LDA gives Mg3 Se1 Te2 [Imm2] (+2.25% biaxial strain in the (010) plane) an atomic volume of 30 Å³/atom.

r2SCAN predicts that Cd4HfSnO8 (cadmium hafnium tin oxide) [P2/m] (at 7.5 GPa) has an atomic volume of 12 Å³/atom.

GFN1-xTB (tight binding) predicts that WTiSSe3 [P3m1] has an atomic volume of 18 Å³/atom.

In the lab, unstrained NiO (Fm-3m) shows a volume of 9.12 Å³/atom (diffraction). PET-OMat-S (machine-learned potential) gives nickelous oxide [R-3m] (+3% biaxial strain in the (0001) plane) an atomic volume of 10 Å³/atom.

LDA predicts that Ge3 Sc2 Te6 [R3m] (-1% biaxial strain in the (0001) plane) has an atomic volume of 27 Å³/atom.

rev-vdW-DF2 predicts that Sr2Sn2As3Cl3 [Cm] (-1.5% biaxial strain in the (100) plane) has an atomic volume of 27 Å³/atom.

PET-OMat-S (machine-learned potential) predicts that intermetallic Pd2Co3 [R-3m] (-0.8% biaxial strain in the (001) plane) has an atomic volume of 13 Å³/atom.

As measured, ZnCl2 (P21/c) has a volume of 25.10 Å³/atom (diffraction). PBEsol gives zinc(II) chloride [Pnnm] an atomic volume of 20 Å³/atom.

PBE+D3(BJ) predicts that VSnS4 (vanadium tin sulfide) [P3m1] has an atomic volume of 20 Å³/atom.

EAM (force field) gives intermetallic Fe2CoNi [Pmmm] an atomic volume of 11 Å³/atom.

PBEsol predicts that MgZn3O4 (magnesium zinc oxide) [P3m1] (+0.5% biaxial strain in the (11-20) plane) has an atomic volume of 12 Å³/atom.

PBE gives Ge1 Mo1 Si1 [I4mm] (+1% biaxial strain in the (001) plane) an atomic volume of 15 Å³/atom.